Measurements on unstrained ZrO2 (P21/c) find a band gap of 5.5 eV. With DFT-PBEsol, we obtain for monoclinic ZrO2 (P21/c, no. 14) (-3% equibiaxial strain in (001)) a theoretical band gap of 3.90 eV.
With DFT (LDA), we obtain for monoclinic ordered In0.5Al1.5NP (Pm, no. 6) a theoretical band gap of 0.00 eV.
Calculations on orthorhombic TiSiO4 (Cmmm, no. 65) with PBE+U yield a theoretical band gap of 1.47 eV.
Calculations on orthorhombic LiC (Immm, no. 71) (+4.5% equibiaxial strain in (001)) with GW (G0W0@PBE) yield a theoretical band gap of 5.82 eV.